PBEsol predicts that hexagonal Ru-Pt compound RuPt (P6̄m2) has a ΔEf of 0.12 eV per atom.

r²SCANh predicts that rhombohedral CuCrS₂ (copper chromium disulfide) (R3m) has a calculated largest spacing between adjacent energy levels near the Fermi level of 0.995 eV, a calculated energy of the lowest unoccupied state relative to the highest occupied state of 0.995 eV and a maximum local spin moment of 3.095 μB. As measured, it has an ordered moment of 2.37 μB (for Cr, by neutron diffraction). As measured, CuCrS2 (R3m) has a band gap of 0.83 eV (nanostructure, UV-vis-NIR absorption).

PBE+D3(BJ) gives a neutral Se-on-S antisite in ZrSSe (P-6m2) (24-atom cell, from the pure elements) a defect formation enthalpy ΔHf of 0.36 eV.

PBEsol predicts that the point defect S(N) (next to 4 Hf and 2 Zr) in cubic ordered Hf₀.₇₅Zr₀.₂₅N (Pm3̄m) (1 of 16 replaced) has a DOS within ~0.4 eV of EF of 0.303 states/eV per atom.

PBEsol predicts that hexagonal Mg₄AsBr₃Cl₂ (P6̄2m) has a Voigt–Reuss–Hill shear modulus of 10.84 GPa, an E_Hill of 29.25 GPa, an elastic stiffness c11 of 44.17 GPa, an elastic stiffness c12 of 36.46 GPa, an elastic stiffness c13 of 12.16 GPa and an elastic stiffness c33 of 80.53 GPa.

MACE-MPA-0 (machine-learned potential) gives the point defect Sn(Al) in AlN (aluminum nitride) (1 of 24 replaced) a substitutional energy of 3.85 eV.

PBE predicts that Ta substituting for Hf in C15 HfZn2 (Fd-3m) (12.5% Ta) (remark: doubtful) has a DOS within ~0.4 eV of EF of 0.873 states/eV per atom.

r²SCAN+SOC gives the neutral point defect V(Pd) in monoclinic platinum palladium silicide Pt₃PdSi₄ (Pm) (32-atom supercell, elemental reference states) (remark: doubtful: it includes the strain energy of another functional's geometry) a defect formation enthalpy ΔHf of 1.66 eV.